Computed values

When GaMn2Ti3 (space group P4/mmm, no. 123) is calculated with r2SCAN meta-GGA, the volume is 13.9 Å^3/atom.

When Ca3Co2H12 (space group P-3m1) is calculated with r2SCAN meta-GGA, the volume is 9.1 Å^3/atom.

We ran r2SCAN+U+rVV10 on V2NaCs3Cl9 (space group C2/m, no. 12) and found that its volume is 26.3 Å^3/atom.

When PtRh2V (space group Amm2, no. 38) is calculated with r2SCAN meta-GGA, the volume is 13.8 Å^3/atom.

When Pa2BaCs2O7 (space group I4/mmm, no. 139) is calculated with r2SCAN meta-GGA, the volume is 19.6 Å^3/atom.

When GaNi4Sc5 (space group P4/mmm, no. 123) is calculated with r2SCAN meta-GGA, the volume is 16.2 Å^3/atom.

We ran r2SCAN+rVV10 on C18S2F10 (space group P-1) and found that its volume is 11.8 Å^3/atom. Experiment gives it a volume of 12.09 Å³/atom (90 K, diffraction).

We ran r2SCAN meta-GGA on ZnAgSr2 (space group P21/m, no. 11) and found that its volume is 31.6 Å^3/atom.

We ran r2SCAN meta-GGA on Fe3Al2B2 (space group P2/m) and found that its volume is 9.9 Å^3/atom.

We ran r2SCAN+U on BaSmCuO5B (space group P4bm, no. 100) and found that its volume is 12.5 Å^3/atom.

When Bi2ZrBa (space group R-3m, no. 166) is calculated with r2SCAN+rVV10, the volume is 34.0 Å^3/atom.

When Cr2NiRh6 (space group C2/m) is calculated with r2SCAN meta-GGA, the volume is 13.3 Å^3/atom.

When IrSmGe2 (space group Immm, no. 71) is calculated with r2SCAN meta-GGA, the volume is 19.4 Å^3/atom.

When InTi2C (space group R-3m, no. 166) is calculated with r2SCAN meta-GGA, the volume is 15.0 Å^3/atom.

When CoBiTeO6 (space group P-31c, no. 163) is calculated with r2SCAN+U, the volume is 12.4 Å^3/atom.

When NpBi2CeO8 (space group P-1, no. 2) is calculated with r2SCAN meta-GGA, the volume is 14.1 Å^3/atom.